DFT results

Crystal & Space group & System & Theory & Result & measured \\
\hline
ordered MoSe$_{1.5}$Te$_{0.5}$ & P3m1 & selenium-site chlorine (site 1 of 6), Cl doping level: 5.56% & PBE+D3(BJ) & a 3.323 angstrom; length of lattice vector c 25.88 angstrom; mean dopant–neighbour distance over the 3 closest atoms 2.485 angstrom; ΔV/V (per-atom volumes) -0.648 % & - \\
Sc3InN4 & Pm-3m & - & r²SCAN & a 4.554 angstrom & - \\
BaThTe4 & C2/m & - & r²SCAN & a 16.32 angstrom; b lattice parameter 6.505 angstrom; length of lattice vector c 10.52 angstrom; density ρ 6.732 g/cm³; average nearest-neighbor distance 3.189 angstrom; angle β between the conventional lattice vectors a and c 129.0 deg & b = 6.38 Å (100 K, X-ray diffraction, on the paper's own axes) \\
O$_{4}$SiTi & Cmmm & - & r²SCAN & a 6.221 angstrom; b lattice parameter 6.290 angstrom; length of lattice vector c 2.788 angstrom; density ρ 4.261 g/cm³; average nearest-neighbor distance 1.821 angstrom; average distance between Si and its 6 nearest neighbours 1.805 angstrom & - \\
Co$_{2}$Cu & I4/mmm & - & GGA-PBE & a 2.545 angstrom; length of lattice vector c 10.46 angstrom; density ρ 8.888 g/cm³; average nearest-neighbor distance 2.451 angstrom; smallest interatomic separation 2.404 angstrom & - \\
CGeSi$_{2}$ & Pmm2 & - & GGA-PBE & a 3.450 angstrom; b lattice parameter 3.584 angstrom; length of lattice vector c 5.113 angstrom & - \\
AsBeNa & P6$_{3}$/mmc & sodium-site cadmium, Cd doping level: 12.5% & GGA-PBEsol & a 3.809 angstrom; length of lattice vector c 8.832 angstrom; mean dopant–neighbour distance over the 12 closest atoms 3.096 angstrom; ΔV/V (per-atom volumes) -0.537 % & - \\
Zr10Al6O & P-31m & - & GGA-PBE & a 8.308 angstrom; length of lattice vector c 5.513 angstrom & - \\